First-principles data

According to LDA, orthorhombic InGaAl2N4 (#25) has a mean atomic volume of 11.6 Å³ per atom.

At the r2SCAN+rVV10 level, CrVO<sub>4</sub>-III (+2.4% biaxial strain parallel to (010)) (remark: not the ground state) shows a maximum atom-resolved spin moment of 2.800 Bohr magnetons. When unstrained CrVO4 (Cmcm) is measured, the ordered moment is 2.1 μB (powder, for Cr, 4.2 K, low-resolution neutron diffraction).

According to PBE+D3(BJ), InGa2Sb3 (Imm2) (-2% biaxial strain in the (001) plane) has a mean atomic volume of 30.5 Å³ per atom.

According to GGA-PBE, AsNbO<sub>4</sub> (Cmcm, no. 63) has an orientationally averaged effective hole mass (harmonic average) of 0.465 m0.

According to GGA-PBE, BaSrTi<sub>2</sub>O<sub>6</sub> (Fm-3m, no. 225) (5 GPa) has a mean atomic volume of 12.3 Å³ per atom.

According to LDA, Co<sub>3</sub>Ag<sub>3</sub>Sn<sub>2</sub> (P4mm, no. 99) (10 GPa) has a DOS near E<sub>F</sub> (about ±0.2 eV) of 0.876 states/eV per atom, a DOS spin polarization near E<sub>F</sub> of -33.21 % and a maximum atom-resolved spin moment of 0.457 Bohr magnetons.

According to MACE-MPA-0 (machine-learned potential), WMoO6 (P4mm) (at 3 GPa) has a lowest zone-centre optic mode frequency (negative when imaginary) of -93.20 cm⁻¹.

According to GGA-PBEsol, Cu<sub>3</sub>CdGe<sub>4</sub>O<sub>8</sub> (Pm, no. 6) has a calculated band gap E<sub>g</sub> of 0.00 eV.

According to r²SCAN, LuRhCo (Imma) has a DOS near E<sub>F</sub> (about ±0.2 eV) of 0.591 states/eV per atom, a DOS spin polarization near E<sub>F</sub> of -29.70 % and a maximum atom-resolved spin moment of 1.692 Bohr magnetons.

According to SevenNet-0 (machine-learned potential), A15 Zr<sub>3</sub>Sn (remark: without LO-TO splitting) has a highest-frequency Γ mode without LO–TO splitting of 171 cm⁻¹.

At the GGA-PBEsol level, LuBiAl<sub>2</sub>O<sub>6</sub> (P4/mmm, no. 123) shows a mean atomic volume of 10.2 Å³ per atom.

At the r²SCAN level, IrPtGe<sub>2</sub> (Pmn2<sub>1</sub>, no. 31) (+1.6% biaxial strain parallel to (001)) shows a longest Ir bond length in the first coordination shell of 3.093 Å and a relative change in the (001) interplanar spacing of -1.555 %.

According to MACE-MPA-0+D3(BJ) (machine-learned potential), K<sub>2</sub>TaNbO<sub>6</sub> (P4/mmm, no. 123) has a mean atomic volume of 13.0 Å³ per atom.

At the LDA level, Si5C3Ge2 (Imm2) (at 1.5 GPa) shows a DOS near E<sub>F</sub> (about ±0.2 eV) of 0.188 states/eV per atom.

According to GGA-PBE, CuCr2O4 (Fd-3m) has a mean atomic volume of 10.5 Å³ per atom. In experiments on CuCr2O4 (I41/amd), the volume is 10.10 Å³/atom (293 K, diffraction).

At the r²SCAN level, Ta<sub>6</sub>CN<sub>2</sub> (C2/m, no. 12) (+1.2% biaxial strain parallel to (001)) shows a DOS near E<sub>F</sub> (about ±0.2 eV) of 0.408 states/eV per atom, a ΔE vs. the undeformed cell of 4.473 meV atom⁻¹ and a mean biaxial stress (tension positive) of 4.594 GPa.

According to SCAN, WRuGeSi3 (P4mm) has a DOS at E<sub>F</sub> of 0.383 states/eV per atom.

At the GGA-PBE level, CdZnO<sub>2</sub> (P3m1, no. 156) (+0.75% [0001] uniaxial strain) shows a calculated band gap E<sub>g</sub> of 0.00 eV.

At the GGA-PBEsol level, CrCl<sub>2</sub> (Pnn2, no. 34) (-2.4% biaxial strain parallel to (001)) shows a unit-cell parameter a of 5.801 Å, a b-axis lattice constant of 6.298 Å, a lattice constant c of 3.400 Å, a density ρ of 3.286 g/cc, a mean nearest-neighbor separation of 2.341 Å and a shortest Cl–X distance (X in the first shell) of 2.341 Å. Measurements on unstrained CrCl2 (orthorhombic, Pnnm) find a density of 2.878 g/cm³.

According to revPBE, Li<sub>3</sub>AgC<sub>2</sub>O<sub>6</sub> (C2/m, no. 12) (12 GPa) has a calculated E<sub>g</sub>^dir of 2.474 eV.

According to r²SCAN, SnWO<sub>5</sub> (I4mm, no. 107) has a mean atomic volume of 18.5 Å³ per atom.

At the GGA-PBEsol level, rock-salt SnS (Fm-3m, no. 225) shows a mean atomic volume of 23.6 Å³ per atom. In the lab, it shows a volume of 24.39 Å³/atom (diffraction).

At the SCAN level, AlBN<sub>2</sub> (R3m, no. 160) (+1% [0001] uniaxial strain, lateral dimensions fixed) shows an electron band mass of 0.42 m0.

At the PET-MAD-S 1.6 (machine-learned potential) level, K<sub>2</sub>O (Fm-3m, no. 225) shows a Voigt–Reuss–Hill shear modulus of 15.70 GPa, a VRH Young's modulus of 39.96 GPa, an elastic stiffness coefficient c<sub>11</sub> of 68.62 GPa, an elastic stiffness coefficient c<sub>12</sub> of 9.57 GPa and an elastic stiffness coefficient c<sub>44</sub> of 10.00 GPa.